First-principles data

ordered In0.5Al0.5Sb [Pmm2] by MS1 => average volume per atom 32.3 Å3/atom
ScMo5 [C2/m], -1.5% (001) biaxial strain by HSEsol => average volume per atom 15.4 Å3/atom
In5Ga3N8 [Cm] by r²SCAN => average volume per atom 13.9 Å3/atom
ordered Mg0.2Cd0.4Zn0.4S [Imm2], +0.5% (001) biaxial strain by HSE => average volume per atom 22.7 Å3/atom
K2ZrH6 [P-62m] by PET-OMat-S+D3(BJ) (machine-learned potential) => average volume per atom 12.5 Å3/atom
W6RhNi [Pm-3] by DFT-LDA => average volume per atom 14.5 Å3/atom
NiGa2Se4 [P-42m] by HSE => average volume per atom 24.2 Å3/atom
LuAlO3 [R32] by r²SCAN => average volume per atom 11.0 Å3/atom
MgZn3Se4 [P-43m] by GGA-PBEsol => average volume per atom 23.3 Å3/atom
Ag2TeF6 [R-3] by DFT-LDA (remark: doubtful: it relaxed to a cell whose proportions differ from the given one's by over 8%) => average volume per atom 13.6 Å3/atom
AlN [F-43m], -2% [110] uniaxial strain by TM => average volume per atom 10.3 Å3/atom; vs expt.: unstrained AlN (P63mc): volume 10.43 Å³/atom (diffraction)
MgCu2GeTeSe3 [Cm] by GGA-PBEsol => average volume per atom 23.6 Å3/atom
GeClBr [C2/m] by DFT-LDA => average volume per atom 25.6 Å3/atom
BaCaNi [P2_1/m], +1% [100] uniaxial strain by r2SCAN+rVV10 => average volume per atom 34.5 Å3/atom
Zr6Ti4ZnAg [I4/mmm] by GGA-PBEsol => average volume per atom 19.2 Å3/atom
KCuCl2 [R-3m] by GGA-PBEsol => average volume per atom 35.2 Å3/atom